Computed values

Sc₂SbTe in R3m, No. 160 by mBEEF → volume 25.7 Å³ per atom
BaS2 in Immm, +2.4% biaxial strain in the (010) plane by r2SCAN meta-GGA → calculated band gap 1.29 eV [measured: BaS2 (C2/c): optical gap 2.7 eV (give or take 0.1, taken as an indirect gap, at room temperature, from a Tauc plot of transmittance, on a polycrystalline film)]
Hg₂Pb₃Se₃Te₂ in Cm, No. 8 by PET-OMat-S (machine-learned potential) → bulk modulus 20 GPa
CaO (calcium oxide), (110) biaxial strain, ε_∥ = +2%, ε_⊥ = 0 by BLYP+D3 (remark: without LO-TO splitting) → top optical phonon 269 cm⁻¹ [measured: unstrained CaO (Fm-3m): highest zone-centre phonon 295 cm⁻¹ (infrared dielectric response)]
H-phase AlTi₂N, (0001)-plane biaxial strain: -1% by DFT-LDA → density of states within about 0.2 eV of the Fermi level 0.461 states/eV per atom
Pb₂Cs₂BrCl₅ in Cm, No. 8 by DFT (PBEsol) → volume 33.8 Å³ per atom
GdIr₂Si₂ (gadolinium iridium silicide) in I4/mmm, No. 139, (001)-plane biaxial strain: -1% by HSE06 hybrid DFT → calculated band gap 0.00 eV
GaYCO in R3̄m, No. 166 by SOGGA → energy of formation -1.38 eV per atom
Sn4S5 in I4/m, +2.4% biaxial strain in the (110) plane, other dimensions held by r2SCAN+D3(BJ) → density of states within about 0.2 eV of the Fermi level 0.412 states/eV per atom, energy relative to the unstrained cell 10.35 meV/atom, mean in-plane stress, positive in tension 2.666 GPa
CaLa2Pt3 in P4/mmm by HSE06 hybrid DFT → density of states within about 0.4 eV of the Fermi level 0.425 states/eV per atom
InGa₅Al₂O₁₂ (indium gallium aluminum oxide) in P1, No. 1 by MACE-MPA-0 (machine-learned potential) → shear modulus (Hill average) 72.27 GPa, Young's modulus (Hill average) 190.1 GPa, highest zone-centre vibration of the computed cell 711.8 cm⁻¹, energy of mixing from In3AlO6 and Ga3AlO6 in the R-3 structure 14.38 meV/atom, Poisson's ratio (Hill average) 0.315, longitudinal speed of sound in a polycrystal 6.854 km/s
Sn2Zn2SeTe3 in R3m by DFT-LDA (remark: doubtful: it includes the strain energy of another functional's geometry) → energy of formation -0.17 eV per atom
TaHf₃CN₃ in Pmm2, No. 25 by DFT (PBEsol) → energy of formation -1.54 eV per atom
Zr-In-Zn compound ZrInZn₂ in P4/mmm, No. 123 by optB88-vdW → calculated band gap 0.00 eV
Mg2La2Sb2N in I4/mmm by PET-OMAD-S (machine-learned potential) → energy of formation -1.01 eV per atom
CdBeSeTe in Pmm2, No. 25, (100)-plane biaxial strain: +1% by DFT (PBEsol) (remark: without LO-TO splitting) → top optical phonon 459 cm⁻¹